Compound; Space group; lab value; Functional; Remark; Result
AgC5N6H3; P21/c; a = 3.546, b = 12.373, c = 14.679 Å (single crystal, single-crystal X-ray diffraction, on the paper's own axes); DFT (r2SCAN); doubtful: two programs disagree under PBEsol; a-axis lattice constant 3.542 Å
Pt₁₀GaPb; Pmmm; -; hybrid DFT (HSE06); -; formation energy -0.26 eV/atom